- Cs2K2NiO4 (space group Cm): PET-OMat-S (machine-learned potential) bulk modulus B0 21 GPa
- Mg2SiO4 (space group I-42d), neutral Si interstitial, 56-atom cell: DD-RSH-CAM calculated max. energy gap near EF 5.180 eV, calculated occupied-unoccupied gap 5.180 eV; vs experiment: undoped Mg2SiO4 (forsterite, Pnma): band gap 8.4 eV (single crystal)
- (11-20)-oriented Y2PdSe surface (space group R-3m), 7.9 Å thick film: SevenNet-l3i5 (machine-learned potential) surface energy σ 0.73 J/m^2
- (11-20)-oriented Hf4AlC2Se surface (space group P-6m2), 6.6 Å thick film: HISS calculated band gap 0.00 eV
- (100)-oriented Fe2PdNi surface (space group I4/mmm), 3.6 Å thick film: rMS-RPBEl workfunction 4.27 eV
- Zr3Ti3Ir2 (space group R32): vdW-DF3-opt2 (remark: doubtful: it includes the strain energy of another functional's geometry) ΔE_mix vs. Pm-3n Ti3Ir and Pm-3n Zr3Ir 35.05 meV/atom
- Hf9In2Ga25 (space group Imm2), mid pair: MACE-MPA-0 (machine-learned potential) energy change ΔE on forming the pair from isolated defects -0.056 eV
- B2 PdCu (space group Pm-3m), Au substituting for Pd, 1 in 16: vdW-DF2 substitutional energy -0.06 eV
- Cu2HPS4 (space group P1): DFT (PBEsol) electron effective mass m* 0.48 mₑ
- Y4Rh3Au (space group P4/mmm), Hf atom occupying an Y lattice site (Hf_Y) (13-fold site), site fraction 1/16: DFT (r2SCAN) electronic density of states near the Fermi level (within about 0.4 eV) 0.526 states/eV per atom
- tetragonal barium peroxide: r2SCAN+D3(BJ) volume 16.4 Å³ per atom; vs experiment: volume 16.52 Å³/atom (diffraction)
- (010)-oriented Tl3SeF surface (space group P2_1/m), 6.3 Å thick film: AM05 ionisation energy 4.18 eV